Computed values

Compound  Space group  System  Method  Remark  Result  observed
cadmium diarsenide (CdAs2)  I4122  +2% biaxial strain in the (001) plane  B3LYP  -  calculated electronic band gap 1.04 eV  unstrained CdAs2 (I4122): band gap 1.0 eV (approximate value, crystalline)
ZrPt2NiSi4  Pm  +2.4% uniaxial strain along [001], other dimensions held  DFT (r2SCAN)  -  density of states N(E) averaged over approximately EF ± 0.2 eV 0.503 states/eV per atom  -
Ta2CSi  R-3m  -  DFT (PBEsol)  doubtful: it includes the strain energy of another functional's geometry  ΔEf -0.43 eV per atom  -
zinc telluride (ZnTe)  F-43m  -  DFT (PBE)  -  Poisson's ratio νH in the Hill approximation 0.279; polycrystalline longitudinal sound velocity 3.692 km/s; isotropic aggregate VS 2.044 km/s; Debye characteristic temperature from elastic data 219.9 K  Poisson's ratio 0.3 (isotropic average of measured elastic constants), longitudinal speed of sound 3.8 km/s (298 K), Debye temperature 223 K